Crystal & Space group & System & Method & Remark & net magnetic moment μ [μB/atom] & experimental value \\
\hline
NaRhF6 & Fm-3m & (001) surface, 4.2 Å film & GGA-PBEsol & - & 0.25 & - \\
CrFe₂Pd₈ & C2/m & - & rMS-RPBEl & not the ground state & 1.08 & - \\
Fe₂Zr₃Si₄ & - & (010) slab, thickness: approx. 8 Å, indexing: ordered cell, substitution: Co for outermost Fe & HISS & - & 0.41 & - \\
Mo₆CoRh & Pm3̄ & - & HSE & - & 0.43 & - \\
La₂FeGaC & P4/mmm & - & vdW-DF-C09 & - & 0.13 & - \\
VSnSe4 & C2/m & - & r²SCAN+D3(BJ) & - & 0.18 & - \\
Fe₃N₂ & Pnma & - & GGA-PBEsol & - & 0.99 & - \\
MnFeAs & P-62m & (10-10) surface, 16.1 Å film & GGA-PBEsol & - & 1.51 & - \\
Co₃Ga & I4/mmm & (100) surface, slab thickness = 5.4 Å & HSE & - & 1.28 & - \\
VPtS₄ & C2/m & 2D sheet, 1 layer thick & r²SCAN+D3(BJ) & - & 0.17 & - \\
SrCoAsO₆ & P312 & (112̄0) surface, slab thickness = 4.9 Å & r²SCAN+rVV10 & - & 0.22 & - \\
BaSr₂Fe₂O₆ & I4/mmm & (101) surface, slab thickness = 11.3 Å & HISS & not the ground state & 0.91 & - \\
Pu₄O₄ICl₃ & I4mm & - & GGA-PBEsol & - & 1.67 & - \\
MnFe₅Pt₂Ni₈ & P1 & - & HSE & - & 1.61 & - \\
U3O8 & P-62m & (10-10) surface, 11.7 Å film & HSE & - & 0.18 & - \\
Hf₂MnFe₃ & R3̄m & - & r²SCAN & - & 1.20 & - \\
NbMnIrAl & F-43m & (110) surface, 4.3 Å film & PBEsol+SOC & - & 0.46 & - \\
Ba₂VS₄ & I4/mmm & - & r²SCAN & - & 0.14 & - \\
Ruddlesden-Popper Sr₃Fe₂O₆ & - & - & AM05 & not the ground state & 0.77 & - \\
SrFeO₂Cl & C2/m & (110) surface, slab thickness = 10.8 Å & HSE & not the ground state & 1.00 & - \\
Fe₂NiGa & I4/mmm & - & r²SCAN & - & 1.33 & Fe2NiGa (inverse Heusler, Hg2CuTi type, F-43m): saturation moment per atom = 1.222 μB (SQUID magnetometry) \\
ZrCo2Ni4 & I4/mmm & - & HISS & - & 0.67 & - \\
CoPtCu4 & P-3m1 & - & r²SCAN+rVV10 & - & 0.30 & - \\
Heusler GdCu₂In & - & - & PBEsol+U & - & 1.77 & - \\
Rh₄Co & R3̄m & (112̄0) surface, slab thickness = 7.9 Å & GGA-PBEsol & - & 0.44 & - \\
ErTiSi & P4/nmm & (001) surface, slab thickness = 7.5 Å & r²SCAN & doubtful: the cell isn't fully relaxed & 1.14 & - \\
Co₂Ge & P4/nmm & (001) surface, slab thickness = 5.8 Å & r²SCAN & - & 0.86 & - \\
SrAgCrTe₃ & P2₁/m & - & r²SCAN & - & 0.50 & - \\
NpSe & Fm-3m & - & GGA-PBEsol & - & 2.09 & - \\
Co₂PtNi₂ & R3̄m & (101̄1) surface, slab thickness = 6.7 Å & GGA-PBEsol & - & 1.09 & - \\
MoCr3Rh4 & I4/mmm & (100) surface, 7.5 Å film & r²SCAN & not the ground state; doubtful: the run may have ended in a false, metastable or unconverged electronic or spin state & 1.05 & - \\
Y₂CoZn & P4/mmm & (110) surface, slab thickness = 4.8 Å & GGA-PBEsol & - & 0.00 & - \\